First-principles data

MoNb (space group Cmmm, No. 65), (010) slab, t_film = 4.6 Å | PBE | work function 4.43 eV
ZnMg₄O₅ (space group Immm, No. 71) | PBE | volume 9.7 Å³ per atom
dithallium oxide (space group R-3m, No. 166), two-dimensional (2D) nanosheet, 1 monolayer | LDA | theoretical smallest direct gap 0.794 eV
Mo₃WSe₈ (space group Pmm2, No. 25), substitutional Bi on the Mo site (site 2 of 3), sublattice concentration 1/6 | r2SCAN (remark: doubtful: it includes the strain energy of another functional's geometry) | substitution energy 5.49 eV
Al₃InO₆ (space group Cm, No. 8) | PBEsol | mean distance from Al to its 4 nearest neighbours 1.833 Å
Zn₃MgS₂Se₂ (space group P3m1, No. 156), (11-20) slab, t_film = 6.0 Å | r2SCAN | theoretical smallest direct gap 2.902 eV
ZB indium monophosphide, (110) slab, t_film = 6.3 Å | HSEsol | ionization energy 5.68 eV; vs experiment: ionisation energy 5.69 eV ((110) face, photoelectric threshold)
Sn2GeSiO8 (space group Cmmm), Sb substituting for Ge, 1 in 4 | vdW-DF-cx (remark: doubtful: it includes the strain energy of another functional's geometry) | substitution energy 1.66 eV